First-principles data

Q: What does r²SCAN give for TaVO5 (Cmcm, orthorhombic) (P = 4 GPa)?
A: The volume per atom is 15.0 Å³/atom.
When TaVO5 (Pnma) at ambient pressure is measured, the volume is 16.19 Å³/atom (diffraction).

Task: estimate the MACE-MPA-0 (machine-learned potential) result for Pb2GaNbO6 (Amm2).
Answer: volume per atom 13.6 Å³/atom

Task: estimate the GGA-PBE result for alpha′-Ag3In.
Answer: volume per atom 19.0 Å³/atom
In the lab, it shows a volume of 17.79 Å³/atom (diffraction).

Task: estimate the PBE+U result for MnGaAlO4 (Imma, orthorhombic).
Answer: volume per atom 10.7 Å³/atom

Task: estimate the revTPSS result for LaRu3Si2 (P6/mmm, hexagonal).
Answer: volume per atom 16.4 Å³/atom
Measurements on LaRu3Si2 (P63/m) find a volume of 16.55 Å³/atom (diffraction).

Q: What does PBE+D3(BJ) give for TiPSe3 (R-3)?
A: The volume per atom is 21.1 Å³/atom.

Q: What does SevenNet-l3i5 (machine-learned potential) give for Ti12BCSi4 (P-62m, hexagonal) (under biaxial strain of +1.6% in the (0001) plane)?
A: The volume per atom is 14.7 Å³/atom.

Q: What does r²SCAN give for Lu3ZrS4 (Pm-3m, cubic)?
A: The volume per atom is 18.9 Å³/atom.

Q: What does PET-OMAD-S (machine-learned potential) give for Ge2Si (C2/m, monoclinic) (under biaxial strain of -0.5% in the (010) plane)?
A: The volume per atom is 21.6 Å³/atom.

Task: estimate the MACE-MPA-0 (machine-learned potential) result for Cd2Zn5O7 (R3m, rhombohedral).
Answer: volume per atom 13.6 Å³/atom

Task: estimate the GGA-PBEsol result for PtPdGeSi (Pmn21, orthorhombic) (+2% strain applied along the [001] axis).
Answer: volume per atom 15.5 Å³/atom

Task: estimate the PET-OMat-S (machine-learned potential) result for HgCdSSe (Pmm2, orthorhombic).
Answer: volume per atom 28.4 Å³/atom

Task: estimate the PET-OMat-S (machine-learned potential) result for PbTi2SnO6 (P4/mmm, tetragonal) (P = 3 GPa).
Answer: volume per atom 12.2 Å³/atom

Q: What does LDA give for In2Al2NSb3 (R3m)?
A: The volume per atom is 26.0 Å³/atom.

Task: estimate the PET-MAD-S 1.6 (machine-learned potential) result for 8H-ZnS (under biaxial strain of -0.5% in the (10-10) plane).
Answer: volume per atom 19.5 Å³/atom
In the lab, unstrained ZnS (8-layer polytype, P63mc) shows a volume of 19.71 Å³/atom (diffraction).

Q: What does PET-OMat-S (machine-learned potential) give for KAgBr2 (P-3m1, trigonal)?
A: The volume per atom is 30.5 Å³/atom.

Task: estimate the PET-MAD-S 1.6 (machine-learned potential) result for Ge2SiC (P-4m2, tetragonal).
Answer: volume per atom 16.4 Å³/atom

Task: estimate the PBE+U result for KV4Ni3O12 (R-3, rhombohedral).
Answer: volume per atom 10.3 Å³/atom

Q: What does GGA-PBEsol give for CrFe4 (C2/m, monoclinic)?
A: The volume per atom is 11.0 Å³/atom.

Q: What does PBE+U give for VBi2CrO6 (C2/c, monoclinic)?
A: The volume per atom is 12.7 Å³/atom.

Q: What does GGA-PBEsol give for ScTaO2 (Pnnm, orthorhombic) (under biaxial strain of +1% in the (100) plane)?
A: The volume per atom is 10.8 Å³/atom.

Q: What does GGA-PBEsol give for Ge (Ia-3, cubic)?
A: The volume per atom is 20.8 Å³/atom.
Experiment gives Ge (Fd-3m) a volume of 22.63 Å³/atom (diffraction).

Q: What does MACE-MPA-0 (machine-learned potential) give for BeZn3Te4 (Pm, monoclinic)?
A: The volume per atom is 28.0 Å³/atom.

Q: What does GGA-PBE give for La3Si2N3O4 (Immm) (+2.25% biaxial strain in the (001) plane)?
A: The volume per atom is 12.3 Å³/atom.